DFT results

1. Na2AgCl3 in Immm: hybrid DFT (HSE06) minimum optical phonon frequency ω_min at the Γ point (imaginary modes negative) 58.10 cm-1
2. dizirconium silicide in I4/mcm, (001)-plane biaxial strain: +1.6%: DFT (PBEsol) V/N 19.3 A^3/atom; vs experimental value: unstrained Zr2Si (I4/mcm): volume 19.29 Å³/atom (diffraction)
3. LaAuGa2 in R-3m, (0001)-plane biaxial strain: -3%: hybrid DFT (HSE06) calculated band-gap energy 0.00 eV
4. CdYAl4 in Immm: r2SCAN+rVV10 (remark: doubtful: it includes the strain energy of another functional's geometry) heat of formation -0.20 eV atom⁻¹
5. In4Al2AsPSb4 in C2, under an applied pressure of 1 GPa: SevenNet-l3i5 (machine-learned potential) (remark: without LO-TO splitting) highest phonon wavenumber at q = 0 (without LO–TO splitting) 357 cm-1
6. Ta2Nb2Pt in Cm: r2SCAN+SOC V/N 17.4 A^3/atom
7. Ce3Ni2O6 in I4/mmm: PBEsol+U DOS within ~0.4 eV of E_F 0.231 states/eV per atom, spin polarization P close to the Fermi level 97.43 %, maximum site-projected spin moment 0.876 Bohr magnetons
8. RbLi2SbBr6 in R-3: DFT (r2SCAN) V/N 34.6 A^3/atom